DFT results

TaNbSi2C4 (P3m1); r²SCAN; DOS within ~0.4 eV of EF: 0.349 states/eV per atom
6R-CaSi2 (R-3m), (11-20) face, 5.8 Å film; PBE+D3; electron work function: 3.83 eV
rutile GeO2 (P42/mnm), (110) face, 15.6 Å film; HSE; calculated E_gap: 3.35 eV [measured: bulk GeO2 (rutile, P42/mnm): band gap = 4.68 eV (10 K, optical absorption)]
ordered Na0.5Li0.5Ta0.5Nb0.5O3 (R3); GGA-PBEsol; K0: 83 GPa
WMo3 (R-3m), (0001) surface, 5.4 Å film; GGA-PBE; electron work function: 4.07 eV
ordered Sn0.125Si0.875 (Cm); PET-MAD-S 1.6 (machine-learned potential); ω_max(Γ) of the simulation cell: 489.8 cm^-1; mixing enthalpy (reference states: Si and Sn, both in space group P63/mmc): 81.71 meV/atom
TaNa4Sb3O12 (P-1); GGA-PBE; E_mix (ref. NaTaO3 and NaSbO3, both Pnma): -5.600 meV/atom
Sc4In3N7 (C2/m), Sn substituting for In (site 1 of 2), 1 in 6; GGA-PBE; energy of substitution: 0.79 eV
AlB2-type CrB2 (P6/mmm); DFT-LDA; DOS within ~0.4 eV of EF: 0.759 states/eV per atom; spin polarisation of the electronic states near the Fermi level: 44.93 %; largest on-site spin moment: 0.691 μB [measured: ordered moment = 0.5 μB (hexagonal C32 (AlB2-type), single crystal, for Cr, neutron scattering)]
CsCl-type AgSc, (110) face, 7.3 Å film; GGA-PBE; electron work function: 3.51 eV
Ga2AlN3 (Imm2), neutral N vacancy (next to 2 Al and 2 Ga), 30-atom cell, from the pure elements; GGA-PBEsol; energy of formation: 4.73 eV
ordered Hf0.4Zr0.4Ti0.2N (R-3m); PET-MAD-S 1.6 (machine-learned potential); ΔHf: -1.95 eV per atom
TiSi (Cmmm), (010) surface, 8.2 Å film; r²SCAN; electron work function: 3.52 eV
fluorite SrF2 (Fm-3m); GGA-PBE; ΔHf: -4.14 eV per atom [measured: formation enthalpy = -1215 kJ/mol (298 K)]
MoWSSe3 (P3m1), neutral Se vacancy (site 3 of 3), 24-atom cell, from the pure elements; DFT-LDA (remark: doubtful: it includes the strain energy of another functional's geometry); energy of formation: 3.17 eV
TaVN2 (P-6m2), neutral C interstitial, 36-atom cell; GGA-PBEsol (remark: doubtful: the average over energy may be far from the value at the Fermi level itself, and can even change the other way); DOS within ~0.4 eV of EF: 0.191 states/eV per atom
ordered AlTe0.5Se0.5, 2D form; PBE+D3(BJ) (remark: doubtful); ionization energy: 5.16 eV
ordered Sc0.75In0.25N (Fmmm), substitutional C on the N site (C_N) (site 2 of 3), 1 in 16; GGA-PBEsol (remark: doubtful: it includes the strain energy of another functional's geometry); energy of substitution: 4.20 eV
NiCuS2 (P3m1), substitutional Pt on the Ni site (Pt_Ni) (site 3 of 3), 1 in 9; GGA-PBEsol; lattice parameter along the a axis: 3.604 Å; unit-cell parameter c: 16.41 Å; ⟨dNN⟩ (dopant site, 3-fold coordination): 2.332 Å; per-atom volume change ΔV/V0: 1.088 %
NbHfCN (R3m), neutral O interstitial (O_i), 28-atom cell, from the pure elements; GGA-PBEsol; energy of formation: 0.35 eV
Hg4ZnTe5 (Imm2); Stillinger-Weber (force field); modulus of rigidity (Hill average): 15.36 GPa; E_VRH: 41.29 GPa; νH: 0.344; polycrystalline longitudinal sound velocity: 2.902 km/s; shear sound speed (polycrystalline): 1.414 km/s; θD^el: 148.1 K
Ga4AlP5 (Imm2); DFT-LDA; calculated widest band gap in the vicinity of the Fermi level: 1.454 eV; calculated gap between the highest occupied and lowest unoccupied levels: 1.454 eV
LiFeAs (P4/nmm), (100) surface, 3.8 Å film; GGA-PBEsol; magnetic moment per atom: 0.73 μB/atom
Zn2STe (P3m1); PET-MAD-S 1.6 (machine-learned potential); V/N: 24.0 Å³ per atom
FeB-type HfSi (Pnma), (010) face, 5.6 Å film; GGA-PBEsol; mean nearest-neighbor separation: 2.527 Å; height difference between the highest and lowest nuclei in the film: 3.981 Å; closest atom–atom distance: 2.417 Å
Ge3Sn (P3m1), Ga substituting for Ge (next to 1 Ge and 3 Sn), 1 in 27; GGA-PBE; lattice parameter along the a axis: 4.209 Å; unit-cell parameter c: 7.002 Å; ⟨dNN⟩ (dopant site, 4-fold coordination): 2.580 Å; per-atom volume change ΔV/V0: -0.082 %
ordered MgScIn0.5Ga0.5C2 (I-42m); GGA-PBE; ΔHf: 0.46 eV per atom
ordered GaTe0.5Se0.5 (P3m1); PET-OMat-S+D3(BJ) (machine-learned potential) (remark: without LO-TO splitting); highest optical phonon frequency at Γ: 285 cm^-1
Y4MgZnSe8 (F-43m); r²SCAN; calculated E_gap: 1.16 eV
ordered InTe0.5Se0.5 (Cm), 2D form, 1 layer; PBEsol+D3 (remark: doubtful); ionization energy: 5.62 eV
Ge5C3 (P-43m); GFN1-xTB (tight binding); polycrystalline longitudinal sound velocity: 6.269 km/s; shear sound speed (polycrystalline): 3.572 km/s; θD^el: 476.0 K
beta-NiH, (110) face, 10.5 Å film; GGA-PBE; calculated E_gap: 0.00 eV